{"compound": "TaGeSi", "space_group": "#22", "method": "DFT-PBEsol", "electron-phonon coupling constant λ": 0.464, "electrons' mean free path at 300 K [nm]": 6.075}
{"compound": "Ti3VC2Si2", "space_group": "#156", "method": "DFT-PBEsol", "remark": "doubtful", "electron-phonon coupling constant λ": 0.508}
{"compound": "VIr7", "space_group": "#225", "method": "DFT (r2SCAN)", "electron-phonon coupling constant λ": 0.422, "electrons' mean free path at 300 K [nm]": 7.703}
{"compound": "Ba2ZrNbO6", "space_group": "Fm-3m", "method": "DFT (r2SCAN)", "electron-phonon coupling constant λ": 0.190, "electrons' mean free path at 300 K [nm]": 13.70}
{"compound": "CuAl", "space_group": "#10", "method": "DFT-PBEsol", "electron-phonon coupling constant λ": 0.296, "electrons' mean free path at 300 K [nm]": 14.50}
{"compound": "ZrAuCuIn", "space_group": "#216", "method": "DFT (r2SCAN)", "electron-phonon coupling constant λ": 0.546, "electrons' mean free path at 300 K [nm]": 5.003}
{"compound": "Si5C", "space_group": "#44", "system": "under 4.5 GPa", "method": "DFT-PBEsol", "remark": "doubtful", "electron-phonon coupling constant λ": 0.223, "electrons' mean free path at 300 K [nm]": 11.78}
{"compound": "Ni2Ge", "space_group": "Pmmn", "method": "DFT (r2SCAN)", "electron-phonon coupling constant λ": 0.206, "electrons' mean free path at 300 K [nm]": 11.03}
{"compound": "Nb3Ru2Mo", "space_group": "Amm2", "method": "DFT (r2SCAN)", "electron-phonon coupling constant λ": 0.646, "electrons' mean free path at 300 K [nm]": 3.914}
{"compound": "LaCuGaAl2", "space_group": "#44", "method": "DFT (r2SCAN)", "electron-phonon coupling constant λ": 0.306, "electrons' mean free path at 300 K [nm]": 12.46}
{"compound": "L12 niobium trialuminide", "method": "DFT (r2SCAN)", "electron-phonon coupling constant λ": 0.653, "electrons' mean free path at 300 K [nm]": 4.892}
{"compound": "SrAg", "space_group": "Pm-3m", "system": "on the lattice of SrMg", "method": "DFT (r2SCAN)", "electron-phonon coupling constant λ": 1.022, "electrons' mean free path at 300 K [nm]": 2.935}
{"compound": "Nb2TiMo", "space_group": "Fm-3m", "method": "DFT (r2SCAN)", "electron-phonon coupling constant λ": 1.260, "electrons' mean free path at 300 K [nm]": 1.950, "experimental value": "Nb2TiMo (alloy, Im-3m): electron–phonon coupling constant = 0.55 (by McMillan's formula, McMillan formula from Tc and Debye temperature)"}
{"compound": "MgZr3", "space_group": "#221", "method": "DFT (r2SCAN)", "electron-phonon coupling constant λ": 0.595, "electrons' mean free path at 300 K [nm]": 2.255}
{"compound": "molybdenum", "system": "ε_[110] = +1%, uniaxial", "method": "DFT-PBEsol", "electron-phonon coupling constant λ": 0.429, "electrons' mean free path at 300 K [nm]": 12.64, "experimental value": "unstrained Mo (bcc, Im-3m): electron–phonon coupling constant = 0.41"}
{"compound": "TiWCu", "space_group": "#129", "system": "+1.2% (110) biaxial strain", "method": "DFT-PBEsol", "electron-phonon coupling constant λ": 0.258, "electrons' mean free path at 300 K [nm]": 9.677}
{"compound": "Lu3SnC", "space_group": "#221", "system": "lattice parameters set to Sc3SnC values", "method": "DFT (r2SCAN)", "electron-phonon coupling constant λ": 0.231, "electrons' mean free path at 300 K [nm]": 9.265}
{"compound": "LiMgPtSn", "space_group": "#216", "method": "DFT (r2SCAN)", "electron-phonon coupling constant λ": 0.340, "electrons' mean free path at 300 K [nm]": 13.99}
{"compound": "TiIn", "space_group": "Pmma", "method": "DFT-PBEsol", "electron-phonon coupling constant λ": 0.361, "electrons' mean free path at 300 K [nm]": 3.794}
{"compound": "β-niobium monohydride", "method": "DFT (r2SCAN)", "electron-phonon coupling constant λ": 0.304, "electrons' mean free path at 300 K [nm]": 13.81}
{"compound": "Rh3Ag", "space_group": "#65", "method": "DFT-PBEsol", "electron-phonon coupling constant λ": 0.488, "electrons' mean free path at 300 K [nm]": 3.538}
{"compound": "HfTaNbAu", "space_group": "#216", "method": "DFT (r2SCAN)", "electron-phonon coupling constant λ": 0.507, "electrons' mean free path at 300 K [nm]": 3.427}
{"compound": "YCuIn", "space_group": "#12", "method": "DFT (r2SCAN)", "electron-phonon coupling constant λ": 0.398, "electrons' mean free path at 300 K [nm]": 5.963}
{"compound": "TaWTi", "space_group": "#38", "system": "lattice parameters set to TaWMo values", "method": "DFT-PBEsol", "electron-phonon coupling constant λ": 0.705, "electrons' mean free path at 300 K [nm]": 3.563}